{"compound": "LaRhP", "space_group": "P6̄m2", "lab value": "LaRhP (I41md): superconducting temperature = 2.5 K", "method": "anisotropic Eliashberg theory in PBEsol", "superconducting transition temperature from anisotropic Eliashberg theory [K]": 11.0}
{"compound": "ScNi₄P₂", "space_group": "P4₂/mnm", "method": "DFT (PBEsol)", "total magnetic moment per atom [μB/atom]": 0.00}
{"compound": "LaBe", "space_group": "P6₃/mmc", "method": "r2SCAN meta-GGA", "heat of formation [eV per atom]": 0.01}
{"compound": "SnS", "space_group": "Cmc21", "lab value": "SnS (Pnma): electronic permittivity = 19 (single crystal, along b, 300 K, oscillator fit to polarised far-infrared reflectivity)", "method": "r2SCAN+rVV10 with independent particles and HSE06's gap", "independent-particle electronic dielectric constant": 24.39, "spread of the absorption onset energy E_onset between polarisations [eV]": 0.00, "theoretical maximum solar cell efficiency for a film 30 nm thick [%]": 8.8, "α at λ = 589 nm [per μm]": 41.73}
{"compound": "AuScGeTe3", "space_group": "Cm", "system": "no spin", "method": "r2SCAN+rVV10", "volume [Å³ per atom]": 28.1}
{"compound": "CaGaSnN3", "space_group": "R3m", "method": "r2SCAN meta-GGA", "total magnetic moment per atom [μB/atom]": 0.00}
{"compound": "RhB", "space_group": "P63/mmc", "method": "PBEsol, at 300 K with vibrations", "atomic volume at 300 K with phonon contributions (PBEsol) [Å³ per atom]": 10.07}
{"compound": "InAlS3", "space_group": "Cmc21", "method": "r2SCAN+rVV10", "electron effective mass [m0]": 0.41}